Computed values

Task: estimate the PBEsol result for TbRu4Au [No. 216].
Answer: net magnetization 0.8 Bohr magnetons per atom

Task: estimate the PBEsol result for Al2SSe2 [No. 109].
Answer: enthalpy of formation -0.9 eV/atom

Q: What does rigid-ion Morse (force field) give for SrCu2O2 [No. 141] ((100) plane strained biaxially by -1%)?
A: The average volume per atom is 13 Å^3/atom.

Task: estimate the PBEsol result for ZnB2GeO6 [No. 148].
Answer: calculated band-gap energy 3.9 eV

Task: estimate the SevenNet-l3i5 (machine-learned potential) result for BaLaTi2N5 [No. 123].
Answer: Voigt–Reuss–Hill shear modulus 64.78 GPa, Hill-averaged Young's modulus 170.2 GPa, second-order elastic constant C11 225.6 GPa, second-order elastic constant C12 125.1 GPa, second-order elastic constant C13 107.9 GPa and second-order elastic constant C33 238.6 GPa

Q: What does r²SCAN+rVV10 give for SrB2F8 [P-3m1]?
A: The enthalpy of formation is -3.5 eV/atom.
Experimentally, SrB2F8 (phase not stated) has a formation enthalpy of -921 kcal/mol (298 K).

Task: estimate the GFN1-xTB (tight binding) result for SiC (carborundum) [No. 194].
Answer: calculated band-gap energy 1.6 eV
When SiC (6H, P63mc) is measured, the band gap is 3.0 eV (indirect).

Task: estimate the PBEsol result for CrCo4Ga3 [P4/mmm] (at 12 GPa).
Answer: average volume per atom 11 Å^3/atom

Q: What does r2SCAN give for UPd2Si2 [No. 139]?
A: The average volume per atom is 17 Å^3/atom.
Measurements on it find a volume of 17.67 Å³/atom (diffraction).

Task: estimate the rev-vdW-DF2 result for K2CuAgHf2O6 [No. 38].
Answer: enthalpy of formation -2.3 eV/atom

Task: estimate the r2SCAN result for Ga2AlPAs2 [P3m1].
Answer: a 3.958 Å, lattice parameter c 19.40 Å, density ρ 4.381 g/cc and mean nearest-neighbor separation 2.407 Å

Task: estimate the r2SCAN result for TiNb2Ru4Al [No. 166].
Answer: second-order elastic constant C33 388.1 GPa, second-order elastic constant C44 126.8 GPa, Poisson's ratio (Hill) 0.289, longitudinal wave velocity of the polycrystalline aggregate 6.591 km s⁻¹, shear sound speed (polycrystalline) 3.591 km s⁻¹ and Debye temperature (elastic) 485.5 K